PBE+U predicts that orthorhombic Eu2Rh5Si4 (Fmmm) has an E_f of -0.9 eV per atom.
GGA-PBEsol predicts that ThSi (Pnma) has a density of states within about 0.2 eV of the Fermi energy of 0.722 states/eV per atom, a shear modulus (VRH average) of 41.94 GPa, an E_VRH of 110.7 GPa, a νH of 0.319, a longitudinal sound speed in the polycrystalline material of 4.147 km/s and a speed of sound (shear waves, polycrystal) of 2.138 km/s.
GGA-PBE predicts that cubic AuAgO (F-43m) (remark: without LO-TO splitting) has a highest optical phonon frequency at Γ of 76 cm⁻¹.
GGA-PBEsol predicts that 4H-BaRuO3 (P63/mmc) (+1.5% biaxial strain in the (0001) plane) has a V/N of 14 Å³/atom. When unstrained BaRuO3 (R-3m) is measured, the volume is 13.78 Å³/atom (diffraction).